First-principles data

Q: What does SG4 give for Zn₂ScIn₃O₈ (space group R3̄m)?
A: The lowest optical-branch frequency at the BZ center (negative for an imaginary mode) is 74.92 cm^-1.

Task: estimate the SOGGA result for PbGe₈Si₃ (space group P3m1) (remark: without LO-TO splitting).
Answer: maximum zone-center phonon frequency (no LO-TO splitting) 382 cm^-1

Q: What does GGA-PBEsol give for Ti₃TaO (space group Pm3̄m)?
A: The bulk modulus B_0 is 183 GPa.

Q: What does MACE-MPA-0+D3(BJ) (machine-learned potential) give for LiC₂N₃ (space group Cmcm)?
A: The cell volume per atom is 12 Å³ per atom.

Q: What does GGA-PBEsol give for In₃Al₃P₅Sb (space group P3m1) (remark: without LO-TO splitting)?
A: The maximum zone-center phonon frequency (no LO-TO splitting) is 432 cm^-1.

Q: What does HSE give for SrSc3Zn2 (space group P4/mmm)?
A: The electronic DOS in a window of about ±0.2 eV centered on the Fermi energy is 0.916 states/eV per atom.

Measurements on unstrained ZnS (F-43m) find a highest zone-centre phonon of 277 cm⁻¹ (Raman scattering at room temperature).
Q: What does r²SCAN give for zinc(II) sulfide (space group P3m1) (+1.8% [0001]/[11̄00] shear strain) (remark: without LO-TO splitting)?
A: The maximum zone-center phonon frequency (no LO-TO splitting) is 342 cm^-1.

Q: What does GGA-PBEsol give for Pb₂GaNbO₆ (space group P4/mmm)?
A: The bulk modulus B_0 is 179 GPa.

Q: What does GLLB-SC give for ZrSe₂Cl₂ (space group P1̄)?
A: The calculated smallest direct gap is 2.345 eV.

Task: estimate the HSE result for Hf₂GeTiO₈ (space group Cmmm).
Answer: cell volume per atom 11 Å³ per atom

Q: What does GGA-PBEsol give for ordered Cd₀.₄Zn₀.₆O (space group Cm) (remark: without LO-TO splitting)?
A: The maximum zone-center phonon frequency (no LO-TO splitting) is 533 cm^-1.

Q: What does r²SCAN give for ordered In₀.₂₅Al₀.₇₅As (space group P4̄3m) (+0.8% [001] uniaxial strain)?
A: The E_strain is 0.348 meV atom⁻¹ and the tension-positive uniaxial stress is 0.591 GPa.

Task: estimate the r²SCAN result for InAl₅Sb₆ (space group P3m1) (remark: without LO-TO splitting).
Answer: maximum zone-center phonon frequency (no LO-TO splitting) 329 cm^-1

Task: estimate the optB86b-vdW result for Sr₂ZnN₂ (space group C2/m).
Answer: calculated smallest direct gap 0.415 eV

Task: estimate the HSE result for YScB₄ (space group Pmmm) (m/n superlattice, m = 1, n = 1) (remark: doubtful: it includes the strain energy of another functional's geometry).
Answer: ΔE_f -0.7 eV atom⁻¹

Q: What does LDA give for AsSI (space group C2/m)?
A: The m_e* is 0.19 mₑ.